[r2SCAN+D3] stannite-type copper cobalt tin sulphide (remark: in its own antiferromagnetic order): magnetic moment per atom = 0.0 μB/atom
[PBE+U] NaV2O4 (C2/c): magnetic moment per atom = 0.4 μB/atom
[PBE0] corundum-type divanadium trioxide (remark: in its own antiferromagnetic order): magnetic moment per atom = 0.0 μB/atom
[r2SCAN0] LuRh2 Laves phase: magnetic moment per atom = 0.0 μB/atom
[r2SCANh] α-Li2IrO3 (C2/m): magnetic moment per atom = 0.0 μB/atom
[SCAN] triuranium silicide (I4/mcm, #140): magnetic moment per atom = 0.0 μB/atom
[HSE06 hybrid DFT] L21 Mn2VAl: magnetic moment per atom = 1.2 μB/atom [measured: saturation moment per atom 0.485 μB (full Heusler, 5 K, magnetisation)]
[vdW-DF-cx] wolframite-type ferrous tungstate (remark: in its own antiferromagnetic order): magnetic moment per atom = 0.0 μB/atom
[PBE+D3] B2 TiCo (Pm-3m): magnetic moment per atom = 0.4 μB/atom
[vdW-DF2] trinickel tetrasulfide (Fd-3m, #227): magnetic moment per atom = 0.0 μB/atom
[DFT (PBE)] vanadium trichloride (R-3, #148): magnetic moment per atom = 0.5 μB/atom
[HSE06 hybrid DFT] cupric sulfate (Pnma, #62) (remark: in its own antiferromagnetic order): magnetic moment per atom = 0.0 μB/atom
[r2SCAN+rVV10] Mn7SiO12 (I41/acd, #142): magnetic moment per atom = 1.4 μB/atom
[B3LYP] inverse Heusler Fe2CoGa: magnetic moment per atom = 1.8 μB/atom [measured: Fe2CoGa (L2_1, Fm-3m): saturation moment per atom 1.27 μB]
[r2SCANh] half-Heusler TiCoSn: magnetic moment per atom = 0.3 μB/atom [measured: saturation moment per atom 0.119 μB (C1_b half-Heusler)]